Calculated properties

At the HSE06 level, Sn2AuNiPd4 in Pmmm shows a theoretical band gap Eg of 0.0 eV.
At the r2SCAN+rVV10 level, Cd3SeTe2 in P-3m1 shows a bulk modulus K of 61 GPa.
At the PBEsol level, Ga2BPAs2 in Imm2 ((001) plane strained biaxially by +2%) shows an energy relative to the unstrained structure of 6.696 meV atom⁻¹ and a ⟨σ∥⟩ (tension positive) of 3.027 GPa.
At the MACE-MPA-0 (machine-learned potential) level, Bi2Sr2O2Se3 in C2/m shows a volume per atom of 26 Å³/atom. In experiments on Bi2Sr2O2Se3 (P21/c), the volume is 24.33 Å³/atom (295 K, diffraction).
According to r2SCAN+rVV10, molybdenum diselenide in C2/m ((100) plane strained biaxially by +2.25%) has an energy relative to the unstrained structure of 11.80 meV atom⁻¹ and a ⟨σ∥⟩ (tension positive) of 3.734 GPa.
According to MACE-MPA-0 (machine-learned potential), Pd6Ti2HfMg3 in Cmmm has an E_form of -0.7 eV atom⁻¹.
According to r²SCAN, Sn2Si4C3Ge3 in Pmm2 (+2% biaxial strain in the (010) plane) has an energy relative to the unstrained structure of 8.958 meV atom⁻¹ and a ⟨σ∥⟩ (tension positive) of 4.235 GPa.
According to LDA, VRe3S6Se2 in P3m1 has a net magnetization of 0.1 μB/atom.
At the MS0 level, Au5Cr2Si in Pbam (remark: not the ground state) shows a density of states within about 0.4 eV of the Fermi energy of 0.373 states/eV per atom, a spin polarization near EF of 14.22 % and a maximum site-projected spin moment of 3.670 μB.
According to GAM, Ca6SbP5 in P31m has an E_form of -0.6 eV atom⁻¹.
According to r²SCAN, Sc5BiSe4 in Immm (+1% biaxial strain in the (001) plane) has a theoretical band gap Eg of 0.0 eV.
According to r2SCAN+rVV10, Zr7W6O30 in P3 has a theoretical band gap Eg of 0.0 eV.
At the PBEsol+U level, NiTaF6 in I4/mmm shows a maximum site-projected spin moment of 0.950 μB.
According to PBEsol, BiIn3Au2Ag10 in Pmmm has an E_form of 0.0 eV atom⁻¹.
At the vdW-DF3-opt1 level, Sn2PbSe3 in P21/m (remark: doubtful: it includes the strain energy of another functional's geometry) shows an E_form of -0.4 eV atom⁻¹.
At the r²SCAN level, Cu3CS4 in I-42m (-0.5% strain applied along the [001] axis) (remark: doubtful: the average over energy may be far from the value at the Fermi level itself, and can even change the other way) shows a density of states within about 0.2 eV of the Fermi energy of 0.627 states/eV per atom.
At the r²SCAN level, HfMo4N4 in I4/m shows a ρ of 10.30 g/cm3, an average nearest-neighbor distance ⟨dNN⟩ of 2.164 angstrom, a length of lattice vector a of 6.823 angstrom, a length of lattice vector c of 4.281 angstrom and a Mo-site bond length averaged over the 5 nearest neighbours of 2.190 angstrom.
At the HISS+SOC level, InGe2Te3 in Immm ((001) plane strained biaxially by -1.5%) shows a theoretical band gap Eg of 0.0 eV.
At the HSE06 level, ordered Si0.5Ge0.5O2 in I-4 (under +5.4% shear between [100] and [001]) shows a theoretical band gap Eg of 6.7 eV.
At the HSE06+D3(BJ) level, InSbSeTe2 in R-3m (R-3m order with 0% unlike pairs) shows a theoretical band gap Eg of 0.0 eV.
At the GW (G₀W₀@HSE06) level, Al2GaIn3Sb6 in C222 shows a theoretical band gap Eg of 1.1 eV.
According to mBEEF, Cu2MnSO6 in R3 has a net magnetization of 0.7 μB/atom.
At the HISS level, Ni3Pd3Fe2 in Pmmm ((001) plane strained biaxially by -2%) shows a density of states within about 0.2 eV of the Fermi energy of 0.253 states/eV per atom, a spin polarization near EF of -24.66 % and a maximum site-projected spin moment of 3.531 μB.
At the PBEsol level, Au2MnCd in Fm-3m shows a ρ of 13.72 g/cm3, an average nearest-neighbor distance ⟨dNN⟩ of 2.805 angstrom, a length of lattice vector a of 6.477 angstrom and a Cd-site bond length averaged over the 8 nearest neighbours of 2.805 angstrom.